Simulation summary

Crystal	Symmetry	Case	Theory	Remark	Result	experiment
TiTaSe4	P2/m	-	optB86b-vdW	-	crystal density 6.93 g/cc; E_hull (compound itself excluded from the hull) 2 meV/atom; density of states at the Fermi level 0.43 per eV per atom	-
AgNbMoO6	P-421m	-	BEEF-vdW	-	formation energy -1.9 eV per atom	-
LaAgI4O12	Cc, #9	-	r2SCAN+D4	-	εs 12	-
LuPb2SbO6	R3, #146	-	DFT-r2SCAN	-	net magnetization 0.0 Bohr magnetons per atom	-
V2HfBaO8	I-4, #82	-	DFT-r2SCAN	-	crystal density 6.05 g/cc; cohesive energy (E_coh) 6.31 eV per atom	-
2H-CuFeO2	P63/mmc	-	r2SCAN+U	-	volume per atom 11 Å³/atom	volume 11.42 Å³/atom (diffraction)
OsReB4	P-6m2, #187	-	DFT-r2SCAN	-	crystal density 12.87 g/cc; E_hull (compound itself excluded from the hull) -25 meV/atom; cohesive energy (E_coh) 7.11 eV per atom; density of states at the Fermi level 0.14 per eV per atom	-
ZrBa2Se4	I4/mmm, #139	-	r2SCAN+rVV10	-	εs 49	-
C15 Laves phase Pd2Ba	-	-	DFT-r2SCAN	-	α_sol (flat surface) 51 %; negative of the ratio of the real to the imaginary part of the permittivity at 633 nm 0.00; R(633 nm) 54 %; T_vis (daylight, 10 nm thick film) 23 %; polarised reflectance contrast ΔR at 633 nm 0 points; average interband ε2 from 800 to 2500 nm 17.2	-
AuNa2H6	Fm-3m, #225	-	DFT-r2SCAN	-	formation energy 0.0 eV per atom	-
Cs2SrV2O7	R-3m	-	DFT-r2SCAN	-	electron effective mass m* 4.52 mₑ	-
Tl2Rh3S2	R-3m, #166	-	DFT-r2SCAN	-	ρph(300 K) along the best-conducting direction (r2SCAN) 75.66 μΩ·cm	-
TaOI2	C2/m	-	DFT-HSE06	-	calculated direct band gap 1.87 eV	-
Au3Rb3P2	R-3m, #166	-	r2SCAN+rVV10	-	wavenumber of the lowest optical phonon at the Γ point 43 cm⁻¹; maximum zone-center phonon frequency with LO-TO splitting 336 cm⁻¹	-
2H-molybdenum ditelluride	P6_3/mmc, #194	-	DFT-r2SCAN	-	effective hole mass mh* along the direction of largest mass 1.83 mₑ; energy separation between the highest and second-highest valence bands at the VBM k-point 0.45 eV; smallest splitting between the lowest and next conduction bands near the conduction band minimum 0.46 eV; closest approach in energy of the top valence band to the next lower band around the VBM 0.02 eV; average in-plane hole effective mass (r2SCAN) 1.07 mₑ	-
BiSbSe2Br2	P3m1, #156	-	r2SCAN+rVV10	-	smallest principal value of the conduction-band effective mass tensor 0.29 mₑ; largest principal value of the conduction-band effective mass tensor 1.78 mₑ; m*_DOS,e 0.48 mₑ; vertical energy gap from the conduction band edge to the next band up 0.44 eV; smallest splitting between the lowest and next conduction bands near the conduction band minimum 0.29 eV; hole effective mass in the lightest direction 1.19 mₑ	-
Li5Sb4	C2/m, #12	-	r2SCAN+rVV10	-	formation energy -0.4 eV per atom	-
Tm2CuO4	I4/mmm	-	DFT-r2SCAN	-	volume per atom 12 Å³/atom	-
ScLuH2Cl2	R3m, #160	-	r2SCAN+rVV10	only rough, in a semimetal	second-largest principal plasma energy ħω_p as a fraction of the largest 1	-
Rh2MgO4	P2/m, #10	-	DFT-r2SCAN	-	formation energy -1.4 eV per atom	-
Zr3CdAl	Cmmm	-	r2SCAN with the coupling to phonons	-	electronic specific heat coefficient γ calculated with r2SCAN 17.55 mJ/(mol K²)	-
Ir3Zr3Hf2H	P6_3/mcm, #193	-	PBEsol, quasi-harmonic to first order	-	orientationally averaged linear TEC α at T = 300 K (GGA-PBEsol) 9.7 ppm/K; average linear thermal expansion coefficient from 300 to 1000 K calculated with PBEsol 10.5 ppm/K; PBEsol Grüneisen parameter γ at 300 K 2.20; PBEsol thermal pressure coefficient at 300 K 5.07 MPa/K	-
GaZr2Sc	P4/mmm, #123	-	PET-OMat, Reuss's bound at 300 K (on a structure that the potential relaxed and DFT didn't)	-	MLIP-predicted bulk modulus (Reuss average) at 300 K 88 GPa	-
Hf2PI2	R-3m, #166	-	r2SCAN, from the Fermi surface	-	average plasma frequency ωp 3.66 eV	-
TlLiS	P4/nmm, #129	-	r2SCAN+rVV10	-	crystal density 6.30 g/cc; cohesive energy (E_coh) 3.28 eV per atom	-
MgCs2SiO4	I-4, #82	-	DD-r2SCANH with spin-orbit coupling	-	calculated band gap 8.0 eV	-
BiNaCs2Br6	I4/m, #87	-	DFT-r2SCAN	-	optical permittivity ε_opt 3.36	-
Na5SiP3	C2/m	-	a learned potential, which relaxed it where DFT didn't	-	MLIP-optimized volume 20.70 Å³/atom; energy of formation from structural optimisation using only a machine-learning force field -0.478 eV per atom; energy relative to competing phases after MLIP-only relaxation 30 meV/atom	-
Ga3InSe2S2	P3m1, #156	-	r2SCAN with independent particles and rev-vdW-DF2's gap, where absorption reaches 1 per μm	-	photon energy at which the absorption coefficient reaches 1 μm⁻¹ 1.33 eV	-
BaNaP	P-62m, #189	-	r2SCAN+rVV10	-	crystal density 3.77 g/cc; E_hull (compound itself excluded from the hull) -75 meV/atom; cohesive energy (E_coh) 3.29 eV per atom	-
ZrMg3N3F	Pm-3m, #221	temperature: 300	Boltzmann equation in PET-MAD, on a structure that the potential relaxed and DFT didn't	-	average κL at 300 K (MLIP, BTE) 16.21 W m-1 K-1; highest principal lattice thermal conductivity at 300 K from the Peierls–Boltzmann equation with a machine-learned force field 16.21 W m-1 K-1; Boltzmann-transport lattice thermal conductivity κl along the poorest-conducting direction at 300 K from a machine-learned force field 16.21 W m-1 K-1; ratio of κL along the most conductive direction to that along the least conductive at 300 K (Boltzmann transport, ML interatomic potential) 1.00; isotopically pure mean κL at 300 K (MLIP, BTE) 16.75 W m-1 K-1; average phonon broadening relative to mode frequency at 300 K from the BTE with a machine-learning force field 2.8 %	-
Ba2H2BrF	P3m1, #156	-	r2SCAN+rVV10	-	electron Fröhlich coupling constant α 3.20; Fröhlich polaron binding energy for electrons 185.5 meV; Fröhlich αh 3.58; Eb of the large hole polaron 208.2 meV; static dielectric constant used in the polaron calculation 9.4; average LO phonon energy 57 meV	-